Computed values

PET-OMat-S (machine-learned potential) predicts that Nb2MoSi2 [P4/mbm] has a cell volume per atom of 15.6 Å3/atom.
PET-MAD-S 1.6 (machine-learned potential) predicts that AlB2N2As [P3m1] has an elastic stiffness constant C44 of 122.0 GPa, a Poisson's ratio (Voigt–Reuss–Hill average) of 0.259, a Vickers hardness (empirical model) of 16.10 GPa, an aggregate compressional wave velocity VP of 8.820 km/s, a transverse acoustic velocity vT in polycrystalline form of 5.029 km/s and an elastic-constant Debye temperature TD of 773.7 K.
DFT-HSE06 gives Cu2ZnGaTe4 [I-4] (uniaxial strain ∥ [100]: +0.5%) a calculated energy band gap of 0.00 eV.
DFT-PBEsol gives Sn4SSe2Te [P4/mmm] a bulk modulus B of 54 GPa.
HSE06+D3 predicts that C10H6Se2 [P-1] has a cell volume per atom of 12.2 Å3/atom. In the lab, C10H6Se2 (P-1) shows a volume of 12.25 Å³/atom (298 K, diffraction).
DFT-PBEsol gives Mn3Co3Ni4 [P3m1] a near-Fermi-level density of states (DOS, window half-width ≈ 0.2 eV) of 1.345 states/eV per atom, a spin polarization around the Fermi energy of -19.32 % and a largest local magnetic moment (spin contribution) of 1.646 μ_B.
PET-OMat-S (machine-learned potential) gives Ag2HgGeS2Te2 [Aem2] a frequency of the highest optical mode at Γ in the computed cell of 335.5 cm^-1 and a total-energy difference E − E(ordered Fmm2) of -3.184 meV/atom.
DFT-r2SCAN predicts that PrNiSi [P4/nmm] has a cell volume per atom of 19.0 Å3/atom.
AM05 predicts that Na2InAlSe4 [I-4] has an elastic-constant Debye temperature TD of 173.5 K.
DFT-PBEsol gives Hf2ZrTiO8 [Pm] (uniaxial strain ∥ [001]: +1%) an effective mass of electrons of 1.27 mₑ.
DFT-r2SCAN predicts that Sn2Hg2SeTe3 [R-3m] has a theoretical density of 7.913 g cm⁻³, a mean distance to the closest neighbouring atom of 3.024 Å, a length of lattice vector a of 4.338 Å, a c of 42.51 Å and a mean bond length between the Sn site and its 6 nearest neighbours of 3.113 Å.
PET-OMAD-S (machine-learned potential) predicts that D019 Ti3Sn (under biaxial strain of +2% in the (0001) plane, other dimensions fixed) has an energy difference ΔE with respect to the unstrained lattice of 11.51 meV/atom and an avg. in-plane stress (+ = tension) of 5.101 GPa.
r²SCAN0 gives La2FeAlO6 [C2/m] a net magnetization of 0.50 μB per atom.
DFT-PBEsol gives ordered Cd0.5Zn0.5S [P-4m2] (biaxially strained by +0.8% in the (110) plane) an energy difference ΔE with respect to the unstrained lattice of 0.498 meV/atom and an avg. in-plane stress (+ = tension) of 0.539 GPa.
r²SCAN+D3(BJ) predicts that C10H8Cl2F2N2Pt [P-1] (1 GPa) has a calculated minimum direct band gap of 2.600 eV.
DFT-r2SCAN gives InGeO3 [P-31m] a bulk modulus B of 115 GPa.